Calculated properties

At the GGA-PBE level, Li2WO3 [C2/c] shows a calculated band gap E<sub>g</sub> of 0.0 eV. According to GGA-PBEsol, CuAl<sub>2</sub> intermetallic [No. 139] (+2.4% biaxial strain in the (001) plane, other dimensions held) has a calculated band gap E<sub>g</sub> of 0.0 eV. When unstrained CuAl2 (CuAl2 type, I4/mcm) is measured, the band gap is 0 eV (a metal, no gap). At the GGA-PBE level, CuPb₂TeO₆ [No. 225] shows a calculated band gap E<sub>g</sub> of 0.0 eV. At the PBE+D3 level, Ba<sub>3</sub>Al<sub>2</sub>Si<sub>2</sub> (barium aluminum silicide) [No. 71] (+3% biaxial strain in the (010) plane, other dimensions held) shows a calculated band gap E<sub>g</sub> of 0.0 eV. At the rSCAN level, ordered W<sub>0.75</sub>Mo<sub>0.25</sub>S<sub>1.5</sub>Se<sub>0.5</sub> [No. 156] shows a calculated band gap E<sub>g</sub> of 0.8 eV. At the vdW-DF-cx level, ordered In<sub>0.5</sub>Sc<sub>0.25</sub>Al<sub>0.25</sub>N [No. 121] shows a calculated band gap E<sub>g</sub> of 1.5 eV. According to PW91, WRe<sub>7</sub> intermetallic [No. 10] (on the lattice of WMo7) has a calculated band gap E<sub>g</sub> of 0.0 eV. According to PBE0@PBE, beta-Si3N4 [P63/m] (+1% biaxial strain in the (10-10) plane) has a calculated band gap E<sub>g</sub> of 6.3 eV. Measurements on unstrained Si3N4 (amorphous) find a band gap of 5.0 eV (stoichiometric). According to r2SCAN meta-GGA, ZrS<sub>2</sub> (zirconium sulfide) [No. 137] has a calculated band gap E<sub>g</sub> of 1.1 eV. In the lab, ZrS2 (P-3m1) shows a band gap of 1.82 eV. According to r2SCAN meta-GGA, HfZrVN<sub>3</sub> (hafnium zirconium vanadium nitride) [No. 156] (+4.5% shear strain between [11-20] and [0001]) (remark: doubtful) has a calculated band gap E<sub>g</sub> of 0.0 eV. At the HSEsol level, a two-dimensional crystal of VSeTe (on the lattice of MoSeTe) shows a calculated band gap E<sub>g</sub> of 0.5 eV. At the vdW-DF-cx level, InGaAsSb [Cm] shows a calculated band gap E<sub>g</sub> of 0.0 eV. According to HSE06@PBE, ferroelectric LiTaO<sub>3</sub> (-1.2% biaxial strain in the (11-20) plane) has a calculated band gap E<sub>g</sub> of 5.8 eV. When unstrained LiTaO3 (R3c) is measured, the band gap is 4.7 eV. At the GGA-PBEsol level, BaSrTi2O6 [Amm2] shows a calculated band gap E<sub>g</sub> of 2.0 eV. In experiments on Ba0.5Sr0.5TiO3 (alloy, Pm-3m), the optical gap is 3.2 eV (film, spin-coated at 8000 rpm on Si, annealed at 850 C, Tauc plot from reflectance). At the HSE06 hybrid DFT level, Zn2Sc2S5 [P-3m1] shows a calculated band gap E<sub>g</sub> of 2.1 eV. According to r2SCAN meta-GGA, alpha-Zr [No. 194] (-3.6% biaxial strain in the (0001) plane, other dimensions held) has a calculated band gap E<sub>g</sub> of 0.0 eV. Experimentally, unstrained Zr (hexagonal, P63/mmc) has a band gap of 0 eV (a metal, no gap). According to GGA-PBEsol, K<sub>6</sub>CO [No. 187] has a calculated band gap E<sub>g</sub> of 0.0 eV. According to DFT-LDA, SrHfP<sub>2</sub> (strontium hafnium phosphide) [No. 166] has a calculated band gap E<sub>g</sub> of 0.0 eV. According to GGA-PBE, Ni<sub>2</sub>PtPd intermetallic [No. 12] (-3% biaxial strain in the (001) plane) has a calculated band gap E<sub>g</sub> of 0.0 eV. According to HSE06@PBE, a two-dimensional crystal of GaTe (gallium telluride) (on the lattice of GaSe) has a calculated band gap E<sub>g</sub> of 1.3 eV. At the WC level, BaCaOSe [No. 123] (at 3 GPa) shows a calculated band gap E<sub>g</sub> of 1.4 eV. At the HSE06@PBE level, Li2SrSnS4 [I-42m] (at 1 GPa) shows a calculated band gap E<sub>g</sub> of 3.6 eV. When Li2SrSnS4 (I-42m) at ambient pressure is measured, the optical gap is 3.1 eV (at an unstated temperature, from the absorption edge). At the HSE06@PBE level, hexagonal Na<sub>3</sub>Sb [No. 194] (+3% uniaxial strain along [1-100], other dimensions held) shows a calculated band gap E<sub>g</sub> of 0.9 eV. Measurements on Na3Sb (hexagonal, Na3As type, P63/mmc) find a band gap of 1.1 eV (n-type). At the revPBE level, TaNb2N3 [Immm] shows a calculated band gap E<sub>g</sub> of 0.0 eV. At the HSEsol level, GeHfO<sub>4</sub> [No. 186] shows a calculated band gap E<sub>g</sub> of 6.3 eV. At the SCAN level, zinc-blende InP [No. 216] (-2% biaxial strain in the (001) plane) shows a calculated band gap E<sub>g</sub> of 0.8 eV. Experimentally, unstrained InP (sphalerite, F-43m) has a band gap of 1.35 eV (at Γ). At the r²SCANh level, ordered In<sub>0.5</sub>Ga<sub>0.5</sub>Te [No. 187] (+0.8% biaxial strain in the (0001) plane) shows a calculated band gap E<sub>g</sub> of 0.8 eV. According to GGA-PBEsol, RuK$_2$Cl$_3$Br$_3$ [R3m, no. 160] (+3% biaxial strain parallel to (0001)) has a calculated band gap E<sub>g</sub> of 0.0 eV. According to DFT-LDA, W<sub>7</sub>Co intermetallic [No. 12] (remark: not the ground state) has a calculated band gap E<sub>g</sub> of 0.0 eV. According to HSE06@PBE, HgZn<sub>5</sub>Se<sub>6</sub> (mercury zinc selenide) [No. 6] has a calculated band gap E<sub>g</sub> of 1.6 eV. According to HSE06@PBE, ordered InSe<sub>0.5</sub>S<sub>0.5</sub> [No. 160] has a calculated band gap E<sub>g</sub> of 1.0 eV. According to WC, a two-dimensional crystal of CdI<sub>2</sub> (cadmium iodide) (-1% biaxial strain in its plane) has a calculated band gap E<sub>g</sub> of 2.4 eV.